Simulation summary

B4N3As in Pmm2 by PBE+D3(BJ) -> density of states N(E) averaged over approximately EF ± 0.2 eV 0.054 states/eV per atom
1T-niobium ditelluride in P-3m1 by PBE+D3(BJ) -> density of states N(E) averaged over approximately EF ± 0.2 eV 0.669 states/eV per atom, avg. Fermi velocity vF 4.498 10⁵ m/s, Voigt–Reuss–Hill shear modulus 34.68 GPa, Young's modulus (Voigt–Reuss–Hill average) 83.90 GPa, elastic modulus C11 123.5 GPa, elastic modulus C12 26.41 GPa
PtCo3Si4 in Amm2 by PBE -> density of states N(E) averaged over approximately EF ± 0.2 eV 0.569 states/eV per atom, spin polarization near EF -31.56 %, largest local magnetic moment (spin contribution) 0.438 μB
tantalum disulfide, two-dimensional structure by PBE -> density of states N(E) averaged over approximately EF ± 0.2 eV 0.748 states/eV per atom
PtTeSe in P3m1 by r2SCAN -> density of states N(E) averaged over approximately EF ± 0.2 eV 0.295 states/eV per atom, avg. Fermi velocity vF 5.444 10⁵ m/s
Al3NSb2 in P3m1 by revPBE -> density of states N(E) averaged over approximately EF ± 0.2 eV 0.188 states/eV per atom
PtSe, two-dimensional structure by r2SCAN+rVV10 -> density of states N(E) averaged over approximately EF ± 0.2 eV 0.572 states/eV per atom
GaVS4 in Cmmm by PBEsol (remark: doubtful) -> density of states N(E) averaged over approximately EF ± 0.2 eV 0.390 states/eV per atom
SnZnTe2 in R-3m by LDA -> density of states N(E) averaged over approximately EF ± 0.2 eV 0.322 states/eV per atom, avg. Fermi velocity vF 8.265 10⁵ m/s
CrPtAs in P-62m by AM05 (remark: doubtful) -> density of states N(E) averaged over approximately EF ± 0.2 eV 0.285 states/eV per atom, spin polarization near EF 22.72 %
Ba2MgIrO6 in Fm-3m by PBE (remark: doubtful) -> density of states N(E) averaged over approximately EF ± 0.2 eV 0.222 states/eV per atom, spin polarization near EF 25.17 %
barium vanadium sulfide in P63/mmc, in the unit cell of BaZrS3 by PBE -> density of states N(E) averaged over approximately EF ± 0.2 eV 0.458 states/eV per atom, spin polarization near EF 89.31 %, largest local magnetic moment (spin contribution) 1.071 μB
ZnZr2 in I4/mmm by PBEsol -> density of states N(E) averaged over approximately EF ± 0.2 eV 1.085 states/eV per atom, avg. Fermi velocity vF 3.325 10⁵ m/s
TiBiRu2O6 in R3, +3% equibiaxial strain in (11-20) by vdW-DF-cx -> density of states N(E) averaged over approximately EF ± 0.2 eV 0.523 states/eV per atom, spin polarization near EF -41.28 %, largest local magnetic moment (spin contribution) 0.395 μB
BiSbN2Cl2 in Cmmm by rSCAN (remark: doubtful) -> density of states N(E) averaged over approximately EF ± 0.2 eV 0.244 states/eV per atom
CuCd4As3 in P-6m2, pressure: 2 GPa by SCAN -> density of states N(E) averaged over approximately EF ± 0.2 eV 0.304 states/eV per atom
Ti2GaAl in Cmmm, +0.75% equibiaxial strain in (100) by PBEsol -> density of states N(E) averaged over approximately EF ± 0.2 eV 0.833 states/eV per atom, avg. Fermi velocity vF 3.257 10⁵ m/s, strain energy 0.898 meV/atom, avg. in-plane stress (+ = tension) 1.760 GPa
Ga2Al2N3P in Pmm2 by revPBE -> density of states N(E) averaged over approximately EF ± 0.2 eV 0.042 states/eV per atom
L10 NiFe, -1.5% equibiaxial strain in (001) by AM05 -> density of states N(E) averaged over approximately EF ± 0.2 eV 0.642 states/eV per atom, avg. Fermi velocity vF 4.556 10⁵ m/s, spin polarization near EF -30.59 %, largest local magnetic moment (spin contribution) 2.521 μB [measured: unstrained NiFe (alloy, Fm-3m): ordered moment = 2.6 μB (for Fe, neutron diffuse scattering)]
PtSSe in P63mc by optB88-vdW -> density of states N(E) averaged over approximately EF ± 0.2 eV 0.660 states/eV per atom
MoNBr in Cmmm, pressure: 6 GPa by r2SCAN -> density of states N(E) averaged over approximately EF ± 0.2 eV 0.633 states/eV per atom
CsCl-type rhodium aluminide by PBE -> density of states N(E) averaged over approximately EF ± 0.2 eV 0.285 states/eV per atom, avg. Fermi velocity vF 5.501 10⁵ m/s
Ti2VPtGe4 in Pm, pressure: 4 GPa by PW91 -> density of states N(E) averaged over approximately EF ± 0.2 eV 0.544 states/eV per atom
Ta2CN in P4/nmm by PBE -> density of states N(E) averaged over approximately EF ± 0.2 eV 0.359 states/eV per atom
hcp Li in P63/mmc, -1% uniaxial strain along [11-20] by r2SCAN+rVV10 -> density of states N(E) averaged over approximately EF ± 0.2 eV 0.455 states/eV per atom, avg. Fermi velocity vF 8.448 10⁵ m/s, strain energy 0.041 meV/atom, tension-positive uniaxial stress -0.057 GPa
Ge2SbGaTe5 in P3m1, +0.75% equibiaxial strain in (0001) by rev-vdW-DF2 -> density of states N(E) averaged over approximately EF ± 0.2 eV 0.287 states/eV per atom
Hg2AsF in P3m1 by TPSS -> density of states N(E) averaged over approximately EF ± 0.2 eV 0.279 states/eV per atom, avg. Fermi velocity vF 6.613 10⁵ m/s
Fe2CoNi in R-3m by vdW-DF-cx -> density of states N(E) averaged over approximately EF ± 0.2 eV 1.413 states/eV per atom, avg. Fermi velocity vF 2.280 10⁵ m/s, spin polarization near EF -24.06 %, largest local magnetic moment (spin contribution) 2.240 μB
Ni in I4/mmm by WC -> density of states N(E) averaged over approximately EF ± 0.2 eV 1.327 states/eV per atom, avg. Fermi velocity vF 3.373 10⁵ m/s, spin polarization near EF -61.31 %, largest local magnetic moment (spin contribution) 0.607 μB [measured: Ni (Fm-3m): ordered moment = 0.62 μB (for Ni, neutron scattering)]
simple cubic tin by PBEsol -> density of states N(E) averaged over approximately EF ± 0.2 eV 0.555 states/eV per atom, avg. Fermi velocity vF 13.34 10⁵ m/s
MnSnSe3 in R3, [0001] axis strained uniaxially by -2% by WC -> density of states N(E) averaged over approximately EF ± 0.2 eV 0.417 states/eV per atom, spin polarization near EF 15.78 %, largest local magnetic moment (spin contribution) 4.008 μB
Zn4S3Se in Imm2 by rev-vdW-DF2 -> density of states N(E) averaged over approximately EF ± 0.2 eV 0.090 states/eV per atom